Experimentally, TaN (P6/mmm) has a volume of 11.28 Å³/atom (diffraction). With optB88-vdW, we obtain for delta-TaN (Fm-3m) a volume of 10.7 Å³ per atom.
Calculations on Pd2In2Bi (P3m1, trigonal) with PET-OMat-S (machine-learned potential) yield a volume of 22.4 Å³ per atom.
With SevenNet-l3i5 (machine-learned potential), we obtain for TiRuP (P-62m) (at 2 GPa) a volume of 13.8 Å³ per atom.
With PET-OMat-S (machine-learned potential), we obtain for Ga4Al4P3As5 (Pm) a volume of 22.6 Å³ per atom.
With MACE-MPA-0+D3(BJ) (machine-learned potential), we obtain for ZnPbSn2O6 (Cm) a volume of 15.9 Å³ per atom.
With DFT (PBEsol), we obtain for BaSrHfZrO6 (F-43m, cubic) a volume of 14.2 Å³ per atom.
Calculations on CdHgTe2 (P4/mmm, tetragonal) with PW91 yield a volume of 28.8 Å³ per atom.
With PET-OMat-S+D3(BJ) (machine-learned potential), we obtain for Ga4Te2SeS (P3m1, trigonal) a volume of 26.4 Å³ per atom.